According to GFN1-xTB (tight binding), willemite-II silicon nitride [I-43d, cubic] (P = 6 GPa) has a volume per atom of 10.2 Å³/atom. As measured, Si3N4 (P63/m) at ambient pressure has a volume of 10.39 Å³/atom (200 K, diffraction).
At the LDA level, Zr3TiO8 [P-43m, cubic] shows a volume per atom of 10.5 Å³/atom.
According to EAM (force field), MoFeAl6 [C2/m] (+1.2% biaxial strain in the (100) plane) (remark: doubtful: it relaxed to a cell whose proportions differ from the given one's by over 8%) has a volume per atom of 16.4 Å³/atom.
According to PBEsol, Y6ScGaN8 [P2/m, monoclinic] ((001) in-plane biaxial strain of +2.4%) has a volume per atom of 13.8 Å³/atom.
According to Stillinger-Weber (force field), Cd2Zn2S3Se [Pm, monoclinic] has a volume per atom of 22.9 Å³/atom.
According to PBE, LuNiAl4 [Cmcm, orthorhombic] has a volume per atom of 16.9 Å³/atom.
According to PET-OMat-S (machine-learned potential), W3Mo2 [C2/m] (+1.6% biaxial strain in the (001) plane) has a volume per atom of 16.3 Å³/atom.
At the LDA level, MgCd2S3 [P63mc, hexagonal] (P = 3 GPa) shows a volume per atom of 22.8 Å³/atom.
According to PET-MAD-S 1.6 (machine-learned potential), K2Au4CdS4 [Ibam, orthorhombic] ((010) in-plane biaxial strain of +1%) has a volume per atom of 25.2 Å³/atom. In the lab, unstrained K2Au4CdS4 (Ibam) shows a volume of 24.60 Å³/atom (diffraction).
At the r²SCAN level, rutile SnO2 [P42/mnm] (started as Imma) shows a volume per atom of 12.1 Å³/atom. When it is measured, the volume is 11.97 Å³/atom (diffraction).
At the PET-OMat-S (machine-learned potential) level, TiS [R-3m] shows a volume per atom of 15.3 Å³/atom. As measured, it has a volume of 14.86 Å³/atom (diffraction).
At the PET-MAD-S 1.6+D3(BJ) (machine-learned potential) level, monoclinic InSe [C2/m] (+1.2% biaxial strain in the (001) plane) shows a volume per atom of 26.7 Å³/atom.